r2SCAN+D3(BJ) run on NbS2Se2Sn (space group P-3m1), (0001) biaxial strain, ε = +1.2% finished: a = 3.626 Å, c-axis length = 12.00 Å, mass density = 5.270 g/cc, average nearest-neighbor distance ⟨d_NN⟩ = 2.593 Å, shortest Nb nearest-neighbour distance = 2.624 Å, maximum first-shell Nb–neighbour separation r_max = 2.624 Å
r²SCAN run on GeNi2Ru2Si (space group P4mm) finished: mass density = 9.176 g/cc, average nearest-neighbor distance ⟨d_NN⟩ = 2.361 Å, a = 3.526 Å, c-axis length = 6.119 Å, ⟨d_NN⟩ (Ru site, 13-fold coordination) = 2.778 Å
LDA run on MoWFe8 (space group Cmmm) finished: magnetic moment per atom = 1.68 μB per atom
r²SCAN run on As2Ba3Br3PSr3 (space group Cm) finished: shortest Ba nearest-neighbour distance = 3.158 Å, maximum first-shell Ba–neighbour separation r_max = 3.553 Å
SCAN run on Ti2C (dititanium carbide) (space group P42/mnm) finished: calculated band gap E_g = 0.00 eV
PET-MAD-S 1.6 (machine-learned potential) run on Rh7Ga intermetallic (space group Fm-3m), under uniaxial strain of +2.4% in the [001] direction, other dimensions fixed finished: lowest optical phonon frequency at Γ (imaginary shown as negative) = 75.67 1/cm
SevenNet-l3i5+D3(BJ) (machine-learned potential) run on LiNO4Zn (space group I-4) finished: bulk modulus B_0 = 74 GPa
BEEF-vdW run on AgCu5 intermetallic (space group P4/mmm) finished: average DOS within approximately ±0.2 eV of the Fermi level = 0.308 states/eV per atom
LDA run on PtS3TeZr (space group P3m1) finished: average DOS within approximately ±0.2 eV of the Fermi level = 0.202 states/eV per atom
DD-r2SCANH run on CaPb2SnTe4 (space group P2/m) finished: calculated minimum direct band gap = 0.925 eV
r2SCAN+D3(BJ)-ATM run on ScAlO3 (scandium aluminate) (space group R-3), lattice fixed to that of GaAlO3 finished: calculated band gap E_g = 5.34 eV
PBEsol run on magnesium zinc telluride (MgZn5Te6) (space group P3m1) finished: orientationally averaged effective hole mass (harmonic average) = 0.248 mₑ, VRH shear modulus G = 20.28 GPa, VRH Young's modulus = 53.19 GPa, C11 = 76.50 GPa, C12 = 35.00 GPa
HSE06 run on Ag2CuIn intermetallic (space group Imm2) (remark: doubtful: it includes the strain energy of another functional's geometry) finished: E_f = -0.02 eV atom⁻¹
HSE12s run on cesium lithium iridium chloride (Cs2LiIrCl6) (space group Fm-3m) finished: atomic volume = 26.1 Å3/atom
HSE06 run on titanium nitride (Ti6N) (space group P-31m) finished: calculated band gap E_g = 0.00 eV
PET-OMat-S (machine-learned potential) run on Cd4Zn2Se5Te (space group P3m1), at 2 GPa finished: atomic volume = 27.7 Å3/atom
PBEsol+D3(BJ) run on InAl2SbAs2 (space group Cm) finished: orientationally averaged effective hole mass (harmonic average) = 0.133 mₑ
LDA run on CS14 (space group R-3m), at 6 GPa finished: atomic volume = 18.4 Å3/atom; vs observed: CS14 (R-3m) at ambient pressure: volume 25.30 Å³/atom (diffraction)
PBEsol run on ordered NiGa0.25Al0.75 (space group P4/mmm) finished: average DOS within approximately ±0.2 eV of the Fermi level = 0.432 states/eV per atom, VRH shear modulus G = 70.93 GPa, VRH Young's modulus = 187.4 GPa, C11 = 217.8 GPa, C12 = 154.2 GPa, C13 = 151.6 GPa
r²SCAN run on brownmillerite barium indate (remark: without LO-TO splitting) finished: highest Γ-point phonon frequency = 643 1/cm
r2SCAN+rVV10 run on ordered Ge0.5Si5.5C (space group R3m), -2.4% [0001] uniaxial strain finished: average DOS within approximately ±0.4 eV of the Fermi level = 0.074 states/eV per atom, E_strain = 7.676 meV per atom, tension-positive uniaxial stress = -5.933 GPa
WC run on indium titanium fluoride (In2TiF6) (space group C2/m), +4.5% shear deformation between [001] and [010] finished: calculated band gap E_g = 1.48 eV
SevenNet-l3i5 (machine-learned potential) run on Nb2C (diniobium carbide) (space group P-3m1) finished: atomic volume = 14.3 Å3/atom
rSCAN run on zirconium nitride (Zr3N) (space group R-3c) finished: atomic volume = 18.2 Å3/atom
HSE06 run on PbGe4S2Se3 (space group R3m) finished: atomic volume = 23.5 Å3/atom
r²SCAN run on HgSnBiAs (space group I212121) finished: average DOS within approximately ±0.2 eV of the Fermi level = 0.101 states/eV per atom
r²SCAN run on ZrTiGe2O8 (space group Immm) finished: largest normal-mode wavenumber at the simulation cell's Brillouin-zone center = 832.0 1/cm
rVV10 run on CuSiO3 (copper metasilicate) (space group Pmma), (001) biaxial strain, ε = +0.5% (remark: not the ground state) finished: lowest optical phonon frequency at Γ (imaginary shown as negative) = 47.45 1/cm
revTPSS run on zirconium vanadium silicide (ZrVSi) (space group P4/nmm) (remark: doubtful: it includes the strain energy of another functional's geometry) finished: E_f = -0.85 eV atom⁻¹
LDA run on AlO2SY (space group P4mm) finished: C33 = 189.4 GPa, C44 = 50.07 GPa, Hill-averaged Poisson ratio = 0.267, longitudinal sound speed in the polycrystalline material = 7.326 km s⁻¹, speed of sound (shear waves, polycrystal) = 4.132 km s⁻¹, Debye temperature derived from elastic moduli = 567.7 K
PET-OMat-S (machine-learned potential) run on Mg2SeTe3Zn2 (space group R3m) finished: lowest optical phonon frequency at Γ (imaginary shown as negative) = 30.22 1/cm
HSE06 run on ordered AlAs0.25Sb0.75 (space group Pmm2) finished: atomic volume = 27.6 Å3/atom